Calculations on CaRh₂InSi (calcium rhodium indium silicide) (I4mm) (at 5 GPa) with PBEsol yield a minimum optical phonon frequency ω_min at the Γ point (imaginary modes negative) of 123.7 cm-1.
Calculations on WZrSe₂Te₂ (P3m1) with HSE06 yield a calculated VBM–CBM gap of 0.00 eV.
With WC, we obtain for LaCO₃F (P6̄2m) a calculated minimum direct band gap of 4.162 eV.
Calculations on MoHfSe₃Te (P3m1) (same cell size and shape as TiMoSe₃Te) with rVV10 (remark: without LO-TO splitting) yield a highest optical phonon frequency at Γ of 290 cm-1.
Calculations on Y₂TeH₄ (R3̄m) with HSE06 yield a single-crystal elastic constant C33 of 173.5 GPa, a single-crystal elastic constant C44 of 47.34 GPa, a Voigt-Reuss-Hill Poisson ratio ν_VRH of 0.203, a longitudinal wave velocity of the polycrystalline aggregate of 5.377 km/s, a transverse acoustic velocity vT in polycrystalline form of 3.282 km/s and a θD from elastic constants of 451.6 K.
With r2SCAN, we obtain for bismuth tungsten oxide (Aea2) (at 6 GPa) a minimum optical phonon frequency ω_min at the Γ point (imaginary modes negative) of -101.0 cm-1, a mean high-frequency relative permittivity of 6.006 and a polarization-averaged long-wavelength refractive index of 2.451.
Calculations on CsSbCl6 (R-3) (-1.2% biaxial strain in the (0001) plane) with r2SCAN+D3(BJ)-ATM yield a strain energy per atom of 0.770 meV/atom and a mean in-plane stress (negative in compression) of -0.372 GPa.
As measured, unstrained BaRuO3 (R-3m) has a volume of 13.78 Å³/atom (diffraction). Calculations on nine-layer rhombohedral barium ruthenium trioxide (uniaxial [112̄0] strain of -3.6%) with r2SCAN+SOC yield a mean atomic volume of 13.5 Å³ per atom.
Calculations on WMo2S4Te2 (Cm) (+1% uniaxial strain along [010]) with HSE06+D3(BJ) yield a calculated VBM–CBM gap of 1.20 eV.
With SOGGA11, we obtain for HfNbTi₂C₄ (hafnium niobium titanium carbide) (Pmm2) a density of states within about 0.2 eV of the Fermi energy of 0.243 states/eV per atom.
With PET-OMAD-S (machine-learned potential), we obtain for TlCs₄I₄Cl (I4) (uniaxial [100] strain of +1.6%) a mean atomic volume of 50.7 Å³ per atom.
With r2SCAN, we obtain for MnAg₃S₄ (manganese silver sulfide) (I4̄2m) a mean atomic volume of 21.6 Å³ per atom.
With HSE06, we obtain for Ga3NSb2 (I-4m2) (on the lattice of In3NSb2) (remark: without LO-TO splitting) a highest optical phonon frequency at Γ of 320 cm-1.
Calculations on zirconium(IV) silicate (I4̄) (same cell size and shape as TiSiO₄) with HSE06 yield an average nearest-neighbor distance ⟨dNN⟩ of 1.669 Å and a ⟨d⟩ from the Zr site to its 4 NNs of 1.939 Å.
Calculations on Li₂RbSbBr₆ (R3̄) ((0001) in-plane biaxial strain of +1.6%, no out-of-plane cell relaxation) with r2SCAN (remark: without LO-TO splitting) yield a highest optical phonon frequency at Γ of 250 cm-1.
With PBEsol, we obtain for Co₂RhNi₃Sc₆ intermetallic (Immm) a density of states within about 0.4 eV of the Fermi energy of 0.652 states/eV per atom, a Voigt–Reuss–Hill shear modulus of 46.04 GPa, a Young's modulus (Voigt–Reuss–Hill average) of 123.4 GPa, a Voigt-Reuss-Hill Poisson ratio ν_VRH of 0.340, a longitudinal wave velocity of the polycrystalline aggregate of 5.587 km/s and a transverse acoustic velocity vT in polycrystalline form of 2.751 km/s.